Simulation summary

GLLB-SC predicts that orthorhombic ZnGeN2 in Pna21 (+2% uniaxial strain along [100], other dimensions held) has a calculated smallest direct gap of 2.962 eV. Measurements on ZnGeN2 (Pna21) find a band gap of 3.4 eV (vapor-liquid-solid grown, photoluminescence). DFT-r2SCAN predicts that vacancy-ordered double perovskite Rb2SnCl6 (+2% uniaxial strain along [001]) has a calculated smallest direct gap of 3.000 eV. Measurements on unstrained Rb2SnCl6 (Fm-3m) find an optical gap of 4.42 eV (powder, diffuse reflectance). GLLB-SC predicts that TiSi3C4 in Amm2 has a calculated smallest direct gap of 2.732 eV. DFT (LDA) predicts that In2BP3 in I-4m2 (+3% uniaxial strain along [001], other dimensions held) has a calculated smallest direct gap of 0.203 eV. HSE06+D3(BJ) predicts that HfZrPtS6 in P3m1 has a calculated smallest direct gap of 1.839 eV, a hole mass (harmonic mean over directions) of 0.724 m_e, a shear modulus (Hill average) of 37.78 GPa, a Young's modulus (Hill average) of 91.28 GPa, an elastic constant C11 of 179.3 GPa and an elastic constant C12 of 38.59 GPa. PBEsol0 predicts that MgCdO2 in R3m has a calculated smallest direct gap of 2.781 eV. DFT-HSE06 predicts that FeB2 in Pnma (at 15 GPa) has a calculated smallest direct gap of 1.470 eV. M11 gives LaYCu2S4 in P-3m1 (-0.75% biaxial strain in the (11-20) plane) a calculated smallest direct gap of 8.300 eV. WC gives ScGa2AlN4 in P-4m2 a calculated smallest direct gap of 2.446 eV. LDA (VWN) gives pyrite-type MgO2 (-4.5% biaxial strain in the (001) plane) a calculated smallest direct gap of 4.279 eV. In experiments on MgO2 (Pa-3), the optical gap is 4.41 eV (nanostructure, UV-Vis absorption). DFT-HSE06 predicts that Cd2HgO3 in R-3m has a calculated smallest direct gap of 1.541 eV. HSE06+D3 predicts that B2ClBr5 in Pm (at 8 GPa) has a calculated smallest direct gap of 4.241 eV. M05 gives PbGeSiN4 in Imma (on the lattice of SnGeSiN4) a calculated smallest direct gap of 2.800 eV. r2SCAN0 predicts that Ga4SnSb2S in I-42m (on the lattice of Ga4SnSb2Se) has a calculated smallest direct gap of 1.202 eV. DFT-PBEsol gives Al3B4N7 in R3m (at 10 GPa) a calculated smallest direct gap of 3.768 eV. Hartree-Fock predicts that GaAl2P2As in I-4m2 (+1.5% biaxial strain in the (001) plane) has a calculated smallest direct gap of 7.890 eV.